Simulation summary

NiCu2 (I4/mmm), same cell size and shape as NiAu2 | BEEF-vdW | lowest zone-center optical phonon frequency (negative if imaginary): 67.64 cm^-1
Ti3TaC (Pm-3m) | HISS | lowest zone-center optical phonon frequency (negative if imaginary): 81.69 cm^-1
Ru7Cu (Fm-3m) | PET-OMat-S (machine-learned potential) | lowest zone-center optical phonon frequency (negative if imaginary): 44.96 cm^-1
Cd3HgSTe3 (P3m1), uniaxial strain ε = -1.5% along [11-20] | PET-MAD-S 1.6 (machine-learned potential) | lowest zone-center optical phonon frequency (negative if imaginary): 20.97 cm^-1
NiAl3 (C2/m), +2% strain along [100], no Poisson relaxation | HSE06 (remark: doubtful: it relaxed to a cell whose proportions differ from the given one's by over 8%) | lowest zone-center optical phonon frequency (negative if imaginary): 109.9 cm^-1
Nb2BAs (P6_3/mmc) | PBEsol | lowest zone-center optical phonon frequency (negative if imaginary): 127.2 cm^-1 | phonon-limited in-plane resistivity ρab at 300 K: 39.95 micro-ohm cm | phonon-limited resistivity along the c axis at 300 K: 15.46 micro-ohm cm | EPC constant λ: 0.299 | electron MFP at 300 K: 8.958 nm
FeCo4 (R-3m) | PET-OMat-S (machine-learned potential) | lowest zone-center optical phonon frequency (negative if imaginary): 72.83 cm^-1
PtNi2Si4 (R-3m), P = 3 GPa | r²SCAN | lowest zone-center optical phonon frequency (negative if imaginary): 73.50 cm^-1
zincblende InN, -1.2% (001) biaxial strain | r²SCAN | lowest zone-center optical phonon frequency (negative if imaginary): 459.0 cm^-1 | average lattice thermal conductivity at 300 K: 121.2 W/m·K | κ_lat ⊥ c at 300 K: 117.9 W/m·K | phonon thermal conductivity along the c-axis at 300 K: 127.7 W/m·K | isotopically pure lattice thermal conductivity κ_pure at 300 K, averaged over x, y and z: 122.7 W/m·K; vs lab value: unstrained InN (P63mc): thermal conductivity 1.2 W/(cm K), thermal conductivity 120 W/(m K) (295 K)
ZrSn2Se6 (R-3) | rVV10 | lowest zone-center optical phonon frequency (negative if imaginary): -26.35 cm^-1
V2MoFe (Fm-3m) | PBEsol | lowest zone-center optical phonon frequency (negative if imaginary): 228.2 cm^-1
YAlN2 (P2/m) | PBEsol | lowest zone-center optical phonon frequency (negative if imaginary): -263.7 cm^-1
AlIn3P3Sb (Pm), uniaxial strain ε = +1.2% along [100] | PET-MAD-S 1.6 (machine-learned potential) | lowest zone-center optical phonon frequency (negative if imaginary): 50.21 cm^-1
CuZn2AlS4 (I-42m) | PBEsol | lowest zone-center optical phonon frequency (negative if imaginary): 85.65 cm^-1 | average high-frequency dielectric constant: 6.517 | average lattice thermal conductivity at 300 K: 15.26 W/m·K | κ_lat ⊥ c at 300 K: 15.17 W/m·K | phonon thermal conductivity along the c-axis at 300 K: 15.43 W/m·K | isotopically pure lattice thermal conductivity κ_pure at 300 K, averaged over x, y and z: 15.57 W/m·K
TiRuAl5 (P4/mmm) | HSE06 | lowest zone-center optical phonon frequency (negative if imaginary): 173.8 cm^-1
Na2HgO2 (I4/mmm), uniaxial strain ε = -1% along [100] | PBEsol | lowest zone-center optical phonon frequency (negative if imaginary): 101.4 cm^-1 | average lattice thermal conductivity at 300 K: 5.387 W/m·K | κ_lat ⊥ c at 300 K: 4.687 W/m·K | phonon thermal conductivity along the c-axis at 300 K: 6.787 W/m·K | isotopically pure lattice thermal conductivity κ_pure at 300 K, averaged over x, y and z: 5.419 W/m·K
MgMoTeO6 (P312), on the lattice of MgMnTeO6 | PBEsol | lowest zone-center optical phonon frequency (negative if imaginary): -40.33 cm^-1
FeB (Cmcm), -1.2% biaxial strain in the (001) plane | HSE06 (remark: doubtful) | lowest zone-center optical phonon frequency (negative if imaginary): 215.4 cm^-1
Fr2MoOBr5 (I4mm), same cell size and shape as Fr2MoOCl5 | HSE06 | lowest zone-center optical phonon frequency (negative if imaginary): 17.65 cm^-1
GdGa3O6 (R3), uniaxial strain ε = +1.2% along [0001] | HSE06 | lowest zone-center optical phonon frequency (negative if imaginary): 128.0 cm^-1
GeO2 (Pna21), +0.5% uniaxial strain along [100] | r²SCAN | lowest zone-center optical phonon frequency (negative if imaginary): 88.07 cm^-1 | average high-frequency dielectric constant: 2.682 | directionally averaged long-wavelength refractive index: 1.638; vs lab value: unstrained GeO2 (P42/mnm): electronic permittivity 4.1 (in the basal plane); unstrained GeO2 (amorphous): refractive index 1.607 (at 589 nm)
NaAlSnTeSe3 (P1) | PBEsol | lowest zone-center optical phonon frequency (negative if imaginary): 41.49 cm^-1 | average high-frequency dielectric constant: 6.422 | directionally averaged long-wavelength refractive index: 2.534
TaS2 (R-3m), (0001) in-plane biaxial strain of -2.4%, no out-of-plane cell relaxation | HSE06+D3(BJ) | lowest zone-center optical phonon frequency (negative if imaginary): 249.3 cm^-1
NiCoO2 (R-3m), +1.2% (0001) biaxial strain | PBEsol | lowest zone-center optical phonon frequency (negative if imaginary): 190.0 cm^-1